Simulation summary

MgIrCu2 (space group P4/mmm) was studied in LDA, where its atomic volume equals 12.7 Å³ per atom.
Within GGA-PBEsol, AlIn3GeO8 (space group Cm) is found to have an atomic volume of 12.2 Å³ per atom.
Within GGA-PBEsol, MgMnCo4Au2N2 (space group I4/mmm) is found to have an atomic volume of 11.4 Å³ per atom.
SnPtS4 (space group Imma) was studied in r²SCAN, where its atomic volume equals 22.3 Å³ per atom.
La4NiPt3Si4 (space group C2) (at 1 GPa) was studied in GGA-PBEsol, where its atomic volume equals 20.9 Å³ per atom.
Within LDA, Ag2ZnGeS4 (space group I-42m) is found to have an atomic volume of 20.2 Å³ per atom.
Ba2IrH5 (space group I4mm) was studied in r²SCAN, where its atomic volume equals 16.3 Å³ per atom.
NiPtCu8 (space group P4/m) was studied in HSE, where its atomic volume equals 12.2 Å³ per atom.
Within r²SCAN, MgZr3 (space group Pmmn) is found to have an atomic volume of 22.7 Å³ per atom.
Within LDA, Ca3Sb2S4Te2 (space group R-3m) is found to have an atomic volume of 25.1 Å³ per atom.
ScAl3N4 (space group P3m1) (-0.5% biaxial strain in the (0001) plane) was studied in PET-MAD-S 1.6 (machine-learned potential), where its atomic volume equals 11.3 Å³ per atom.
RuNiMgGa (space group F-43m) was studied in HISS, where its atomic volume equals 13.0 Å³ per atom.
SrCaSn2N4 (space group P4mm) was studied in HSE, where its atomic volume equals 16.0 Å³ per atom.
Within LAK, Y3MoRu4 (space group P4/mmm) is found to have an atomic volume of 19.3 Å³ per atom.
Within GGA-PBEsol, GaAlN2 (space group Pmmn) (-3% biaxial strain in the (100) plane) is found to have an atomic volume of 8.4 Å³ per atom.
Within GGA-PBEsol, zirconium(IV) sulfide (ZrS2) (space group P21/c) is found to have an atomic volume of 19.9 Å³ per atom.
Within GGA-PBEsol, Ti2Rh3Au (space group P2/m) is found to have an atomic volume of 14.5 Å³ per atom.
NbVFe (space group Imma) (+1.2% biaxial strain in the (010) plane) was studied in HSE, where its atomic volume equals 13.8 Å³ per atom.
Pb2Cd2SeTe3 (space group Pm) was studied in GGA-PBEsol, where its atomic volume equals 33.4 Å³ per atom.
Within BEEF-vdW, Si6CSn2Ge3 (space group C2) (+1.6% biaxial strain in the (001) plane) is found to have an atomic volume of 21.8 Å³ per atom.
antimony(III) bromide (SbBr3) (space group P-1) (at 4 GPa) was studied in HSE06+D3(BJ), where its atomic volume equals 27.8 Å³ per atom. As measured, SbBr3 (P212121) at ambient pressure has a volume of 34.39 Å³/atom (diffraction).
SrRu2GeAs (space group I4mm) was studied in HSE, where its atomic volume equals 19.0 Å³ per atom.
Within AM05, zinc orthosilicate (Zn2SiO4) (space group I-42m) is found to have an atomic volume of 12.2 Å³ per atom. In the lab, Zn2SiO4 (R-3) shows a volume of 12.46 Å³/atom (diffraction).
Within PET-OMAD-S (machine-learned potential), CaSnTe2 (space group P4/mmm) is found to have an atomic volume of 31.3 Å³ per atom.
GaInAsBi (space group P3m1) was studied in LDA, where its atomic volume equals 29.1 Å³ per atom.
Within GGA-PBEsol, CdGeBi2 (space group I-42d) is found to have an atomic volume of 34.2 Å³ per atom.
Within GGA-PBEsol, β-wolfram is found to have an atomic volume of 16.0 Å³ per atom. In experiments on it, the volume is 16.42 Å³/atom (diffraction).
Within PET-OMAD-S (machine-learned potential), MgPt2Si2 (space group C2/m) is found to have an atomic volume of 16.3 Å³ per atom.
Within GGA-PBEsol, BaZn2Ni (space group R3m) is found to have an atomic volume of 21.7 Å³ per atom.
Within GGA-PBEsol, HfW4VN6 (space group P3m1) (remark: not the ground state; doubtful) is found to have an atomic volume of 9.9 Å³ per atom.
Within r²SCAN, PdPtH6 (space group R-3) (+0.8% biaxial strain in the (10-10) plane) is found to have an atomic volume of 8.6 Å³ per atom.
Sr2AuAs (space group Fm-3m) was studied in r²SCAN, where its atomic volume equals 27.5 Å³ per atom.